First-principles data

## cubic Ir3Mn (Pm-3m)
PBEsol results
remark: without LO-TO splitting
highest-frequency Γ mode without LO–TO splitting: 193 cm-1

## trigonal Na4Se3S (P3m1)
PBE0 results
remark: without LO-TO splitting
highest-frequency Γ mode without LO–TO splitting: 370 cm-1

## famatinite Cu3SbS4, +1% strain applied along the [100] axis
r²SCAN results
remark: without LO-TO splitting
highest-frequency Γ mode without LO–TO splitting: 315 cm-1
experimental value: Cu3SbS4 (I-42m): highest zone-centre phonon 344 cm⁻¹ (film, Raman)

## tetragonal MoSiSb (P4/nmm)
PET-MAD-S 1.6 (machine-learned potential) results
remark: without LO-TO splitting
highest-frequency Γ mode without LO–TO splitting: 403 cm-1

## CdPbSe2 (Pmc21)
PBEsol results
remark: without LO-TO splitting
highest-frequency Γ mode without LO–TO splitting: 190 cm-1

## Al3PAs2 (Imm2), -3% biaxial strain in the (001) plane
PBEsol results
remark: without LO-TO splitting
highest-frequency Γ mode without LO–TO splitting: 433 cm-1

## monoclinic Co3KCs2Se6 (C2/m)
PBEsol results
remark: without LO-TO splitting
highest-frequency Γ mode without LO–TO splitting: 268 cm-1

## tetragonal InCoPt2 (P4/mmm)
HSE06 results
remark: without LO-TO splitting
highest-frequency Γ mode without LO–TO splitting: 201 cm-1